Computed values

Compound & Symmetry & System & Theory & Remark & Result & experiment \\
\hline
VMnO$_{4}$(100) surface & Cmmm & 12.6 Å film & PBEsol & - & total magnetic moment per atom 0.56 Bohr magnetons per atom & - \\
Ga$_{2}$In$_{3}$As$_{5}$ & Cm & - & r²SCAN & - & mean atomic volume 26.2 Å³/atom & - \\
TaHfC$_{2}$ & Cm & nitrogen atom occupying a carbon lattice site (N$_{\mathrm{C}}$) (site 1 of 6), 8.33% N & PBEsol & - & mean density of states in a window of roughly ±0.4 eV centred on E$_{F}$ 0.267 states/eV per atom & - \\
CoFe & Pm-3m & - & MACE-MPA-0 (machine-learned potential) & - & formation energy from the elements -0.06 eV atom⁻¹ & - \\
CdMg$_{3}$F$_{8}$ & Cmmm & - & PBEsol & - & formation energy from the elements -3.19 eV atom⁻¹ & - \\
SnGe$_{2}$Si$_{5}$ & R3m & gallium atom occupying a tin lattice site (Ga$_{\mathrm{Sn}}$), 1 in 4 & PBE & doubtful & unit-cell edge length c 39.51 Å; average distance from the dopant site to its 4 nearest neighbors 2.426 Å & - \\
Ga$_{5}$InN$_{6}$ & Cm & - & PBE & - & mean bond length at the Ga site for 4-fold coordination 1.984 Å & - \\
NaCl-type InAs & - & - & PBEsol & - & lattice parameter a 5.651 Å; crystal density 6.985 g/cm3; ⟨d$_{NN}$⟩ 2.825 Å; mean bond length at the As site for 6-fold coordination 2.825 Å & InAs (cubic -43m, F-43m): density = 5672 kg/m³, or 5.672 g/cm³ \\
CaC2-type LaC$_{2}$ & - & neutral missing lanthanum atom (v$_{\mathrm{La}}$), 24-atom cell, C-rich & WC & doubtful: it includes the strain energy of another functional's geometry & E$_{f}$ 5.55 eV & - \\
BiSbSeTe2 & R3m & - & HSE06@PBE & doubtful: the gap is so narrow that the bands may be crossed or inverted & theoretical E$_{gap}$ 0.04 eV & - \\
Ga$_{3}$PAsSb & P3m1 & neutral missing gallium atom (v$_{\mathrm{Ga}}$) (next to 3 As and 1 Sb), 24-atom cell, from the pure elements & PBE & - & E$_{f}$ 2.32 eV & - \\
thortveitite-type In$_{2}$Si$_{2}$O$_{7}$(110) surface & - & 10.5 Å film & HSE06@PBE & - & theoretical E$_{gap}$ 3.86 eV & - \\
In$_{5}$AlN$_{6}$(10-10) surface & P31m & 5.3 Å film & PBE & - & electron affinity χ 4.70 eV & - \\
alpha-Si$_{3}$N$_{4}$ & P31c & germanium atom occupying a silicon lattice site (Ge$_{\mathrm{Si}}$) (site 2 of 2), 1 in 12 & HSE06@PBE & - & theoretical maximum gap around the Fermi energy 5.810 eV; theoretical occupied-unoccupied gap 5.810 eV & undoped Si3N4 (P31c): optical gap = 5.6 eV (powder, diffuse reflectance edge) \\
AlYO$_{3}$ & Imma & neutral aluminum-on-yttrium antisite defect (Al$_{\mathrm{Y}}$), 40-atom cell, from the pure elements & SevenNet-0+D3(BJ) (machine-learned potential) & - & E$_{f}$ 3.72 eV & - \\
ScCuAsCl & R3m & 2D sheet, 2 layers & optB88-vdW & - & theoretical E$_{gap}$ 0.00 eV & - \\
Al$_{3}$InAs$_{4}$(100) surface & I4/mmm & 13.4 Å film & PBEsol & - & WF 4.58 eV & - \\
wurtzite GaP(11-20) surface & - & 9.7 Å film & PBE & - & ionization energy 5.47 eV & GaP (F-43m): ionisation energy = 5.86 eV \\
SnSiC$_{2}$ & P3m1 & - & PET-OMat-S (machine-learned potential) & - & elastic constant C$_{44}$ 99.79 GPa & - \\
VHfSi(100) surface & P4/nmm & 7.2 Å film & PBEsol & - & mean density of states in a window of roughly ±0.2 eV centred on E$_{F}$ 0.927 states/eV per atom & - \\
TiWGa6 & C2/m & (010) surface, 9.5 Å film & r²SCAN & - & WF 4.48 eV & - \\
AuNa & Pm-3m & - & PBEsol & - & mean atomic volume 20.2 Å³/atom & - \\
MoWTaP$_{3}$ & Amm2 & - & PBE & - & mean density of states in a window of roughly ±0.2 eV centred on E$_{F}$ 0.416 states/eV per atom & - \\
CoAl6 & I4/mmm & - & SevenNet-l3i5 (machine-learned potential) & without LO-TO splitting & highest optical phonon frequency at Γ 348 cm^-1 & - \\